Si<sub>5</sub>C (space group P-6m2, no. 187) was studied in LDA, where its density of states within about 0.4 eV of the Fermi level equals 0.142 states/eV per atom.
The neutral point defect As<sub>P</sub> in ordered NiP<sub>0.5</sub>As<sub>0.5</sub> (space group C2/m, no. 12) (32-atom cell) was studied in PBEsol, where its density of states within about 0.4 eV of the Fermi level equals 0.493 states/eV per atom.
Within PBE, Ti<sub>2</sub>InN<sub>3</sub> (space group P-3m1, no. 164) is found to have a density of states within about 0.4 eV of the Fermi level of 0.285 states/eV per atom.
Within PBE, WSi2C3 (space group P3m1) is found to have a density of states within about 0.4 eV of the Fermi level of 0.299 states/eV per atom.
HfFe<sub>6</sub>Ge<sub>6</sub> (space group P6/mmm, no. 191) was studied in PBEsol (remark: not the ground state), where its density of states within about 0.4 eV of the Fermi level equals 0.919 states/eV per atom, its spin polarisation near the Fermi level equals -40.26 % and its largest spin moment on one atom equals 1.324 μB. In the lab, HfFe6Ge6 (P6/mmm) shows an ordered moment of 1.9 μB (for Fe, powder neutron diffraction at low temperature).
Within LDA, CoNi3Al4 (space group Im-3m) is found to have a density of states within about 0.4 eV of the Fermi level of 0.544 states/eV per atom and a largest spin moment on one atom of 0.000 μB.
The point defect Au<sub>Cu</sub> (site 3 of 3) in Pd<sub>3</sub>Cu<sub>3</sub>In<sub>2</sub> (space group Pmm2, no. 25) (8.33% Au) was studied in PBEsol, where its density of states within about 0.4 eV of the Fermi level equals 0.324 states/eV per atom.
Within optB86b-vdW, ZrV<sub>2</sub>H<sub>4</sub> (space group I4<sub>1</sub>/a, no. 88) is found to have a density of states within about 0.4 eV of the Fermi level of 0.507 states/eV per atom.